Simulation summary

r2SCAN+rVV10 run on CaC2O4 (space group P42/mnm) finished: V/N = 12.4 Å3/atom
r2SCAN+rVV10 run on SrGe3Br6 (space group Cc) finished: heat of formation = -1.01 eV/atom
DFT-PBE run on Ba2Mg(BO3)2 (space group R-3m) finished: computed bandgap energy = 4.66 eV
r2SCAN+rVV10 run on CuIn5Te8 (space group P-42m) finished: theoretical density = 5.76 g/cm³, energy relative to competing phases = 7 meV/atom, atomization energy per atom = 3.07 eV/atom
DFT-r2SCAN run on NaGdRhH6 (space group F-43m) finished: V/N = 9.8 Å3/atom
DFT-r2SCAN run on VIrPt2 (space group P4/mmm), non-spin-polarized finished: theoretical density = 18.33 g/cm³, atomization energy per atom = 6.21 eV/atom, Fermi-level density of states = 1.359 per eV per atom
r2SCAN+U run on CuVF8 (space group P-1) finished: theoretical density = 3.40 g/cm³
DFT-HSE06 run on CsSrTaO4 (space group Cmcm) finished: computed minimum direct energy gap = 4.20 eV, theoretical density = 7.21 g/cm³
DFT-r2SCAN run on cubic perovskite SrZrO3 finished: V/N = 14.2 Å3/atom; vs lab value: SrZrO3 (Pnma): volume = 13.79 Å³/atom (diffraction)
DFT-HSE06 run on Fe3O3(BO3) (space group P63/m) finished: V/N = 10.4 Å3/atom; vs lab value: Fe3O3(BO3) (Pnma): volume = 9.57 Å³/atom (diffraction)
DFT-r2SCAN run on Na3Fe2S4 (space group I222) finished: theoretical density = 2.34 g/cm³, energy relative to competing phases = 44 meV/atom, atomization energy per atom = 3.70 eV/atom; vs lab value: Na3Fe2S4 (Pnma): density = 2.71 g/cm³ (X-ray density, X-ray diffraction)
DFT-r2SCAN run on CsCo2ClF5 (space group Ima2) finished: theoretical density = 4.11 g/cm³, energy relative to competing phases = 27 meV/atom, atomization energy per atom = 4.02 eV/atom, Fermi-level density of states = 0.57 per eV per atom
PBE force theorem run on MnFe2Au (space group P4mm), transition: Néel finished: Weiss constant θ from force-theorem Jij = 804 K, magnon bandwidth from the magnetic force theorem = 527 meV, magnon speed vm (force theorem) = 12.7 km s⁻¹
r2SCAN+D4 run on PSCl3 (space group P63mc) finished: heat of formation = -0.73 eV/atom
PBEsol+DMFT at 600 K run on Cs2VAs2 (space group Ibam), double counting: following, kelvin: 600 finished: magnetic-ion contribution to the states at the poorer edge of that gap = 0.0 %
r2SCAN+U run on Ba2FeAuO6 (space group Fm-3m) finished: theoretical density = 7.86 g/cm³, energy relative to competing phases = 84 meV/atom
DFT-r2SCAN run on KCrP2S7 (space group C2) finished: theoretical density = 2.37 g/cm³, energy relative to competing phases = -19 meV/atom, atomization energy per atom = 3.61 eV/atom
DFT-r2SCAN run on CuWO4 (space group P21) finished: net spin moment = 0.00 μB/atom
DFT-HSE06 run on MnV2O5 (space group P-1) finished: Eg^HSE06 = 0.98 eV
DFT-HSE06 run on Na3WO4Cl (space group P4/nmm) finished: computed minimum direct energy gap = 6.30 eV
a test of r2SCAN+U's magnetic order (no splitting calculated) run on BaYb2NiO5 (space group Immm) finished: average altermagnetic spin splitting (HSE06) = 0.000 eV
DFT-HSE06 run on Au2O(BO3) (space group C2/m) finished: computed minimum direct energy gap = 2.48 eV
DFT-r2SCAN run on KNiRuF7 (space group Imma) (remark: the magnetic order is undecided) finished: net spin moment = 0.00 μB/atom
r2SCAN+rVV10 run on MgSnO2(OH)2 (space group P21) finished: V/N = 8.9 Å3/atom